At the PET-OMat-S (machine-learned potential) level, W2FeB2 (P4/mbm, #127) shows a volume of 11 Å³ per atom.

At the DFT (r2SCAN) level, Ba2YZrO6 (C2/m) (+2.25% biaxial strain in the (010) plane) shows a volume of 16 Å³ per atom.

According to HSE06+D3(BJ), urea phase IV (CH4N2O) (under an applied pressure of 0.5 GPa) (remark: doubtful: it relaxed to a cell whose proportions differ from the given one's by over 8%) has a volume of 8 Å³ per atom.

At the DFT-PBEsol level, UAg2Si2 (I4/mmm, #139) shows a volume of 18 Å³ per atom.

At the DFT (r2SCAN) level, ordered Zr0.5Ti0.5O2 (Pmmm, #47) (ε_[010] = -2.4%, uniaxial) shows a volume of 12 Å³ per atom.

According to DFT-PBEsol, CoPtAgAl3 (I4/mmm) has a volume of 14 Å³ per atom.

According to hybrid DFT (HSE06), GdPd3B (Pm-3m, #221) has a volume of 16 Å³ per atom. When it is measured, the volume is 14.25 Å³/atom (diffraction).

At the DFT (r2SCAN) level, Ti4Co2AgIn4 (P2/m, #10) (-2.4% equibiaxial strain in (001)) shows a volume of 17 Å³ per atom.